Crystal & Symmetry & System & Functional & Remark & Enthalpy of formation [eV/atom] & experimental value \\
\hline
Ti3CN2 & Immm, no. 71 & - & PBE & doubtful: it includes the strain energy of another functional's geometry & -1.48 & - \\
As2Se3 & C2/m & sheet, 1 layer & PBE+D3(BJ) & - & -0.02 & - \\
NiAgCu2 & P2_1/m, no. 11 & - & PBE & doubtful: it includes the strain energy of another functional's geometry & 0.19 & - \\
3C-AlN & - & - & SevenNet-l3i5+D3(BJ) (machine-learned potential) & - & -1.53 & AlN (P63mc): formation enthalpy -318 kJ/mol (298.15 K) \\
CsKGe2I6 & R3m, no. 160 & - & PET-OMAD-S (machine-learned potential) & - & -0.94 & - \\
TiZrGeSi3 & C222, no. 21 & - & PET-OMat-S (machine-learned potential) & - & -0.49 & - \\
monoclinic MoTe2 & - & - & PET-OMAD-S (machine-learned potential) & doubtful: it includes the strain energy of another functional's geometry & -0.24 & formation enthalpy -84 kJ/mol, or -0.2902 eV/atom (powder, 298.15 K, quoted from O'Hare and Hope) \\
Ni3ZnPt2 & C2/m & - & PET-OMat-S (machine-learned potential) & - & -0.18 & - \\
tetragonal BaPbO3 & I4/mcm, no. 140 & - & PBE & - & -1.63 & - \\
VFe2Co & P4/mmm, no. 123 & - & MACE-MPA-0 (machine-learned potential) & - & -0.06 & - \\
MoReSe4 & Cm, no. 8 & nanosheet, 1 layer & LDA & doubtful: it includes the strain energy of another functional's geometry & -0.39 & - \\
Pt2InAs & Pmn2_1, no. 31 & - & PBEsol & - & -0.39 & - \\
WMoS3Te & Pm, no. 6 & - & r2SCAN+D3(BJ) & - & -0.78 & - \\
TaNbCS & Imm2, no. 44 & - & PBE & doubtful: it includes the strain energy of another functional's geometry & -0.67 & - \\
Hf2ZrTiS8 & P2/m & - & PBE & doubtful: it includes the strain energy of another functional's geometry & -1.55 & - \\
rock-salt ZrC & Fm-3m, no. 225 & - & PBE & doubtful: it includes the strain energy of another functional's geometry & -0.92 & formation enthalpy -202.1 kJ/mol (cubic, NaCl-type) \\
Mg3H2Cl4 & I4/mmm, no. 139 & - & PBEsol & - & -1.21 & - \\
Mo3ReS8 & Imm2, no. 44 & - & r2SCAN+rVV10 & doubtful: it includes the strain energy of another functional's geometry & -0.90 & - \\
HfO2 & Pca21 & - & PBE & doubtful: it includes the strain energy of another functional's geometry & -3.54 & HfO2 (phase not stated): formation enthalpy -271 kcal/mol, or -3.92 eV/atom (298 K) \\
In3PAs2 & C2221 & - & SevenNet-0 (machine-learned potential) & - & -0.22 & - \\
ordered InSe0.5S0.5 & P-3m1, no. 164 & - & SevenNet-l3i5 (machine-learned potential) & doubtful: it includes the strain energy of another functional's geometry & -0.51 & - \\
KH2OBr3 & Pc & - & PBEsol & - & -1.08 & - \\
ZrSnS4 & P2/m, no. 10 & - & SevenNet-0+D3(BJ) (machine-learned potential) & - & -1.08 & - \\
HfSnSi2O8 & Cm & - & PBE & - & -2.45 & - \\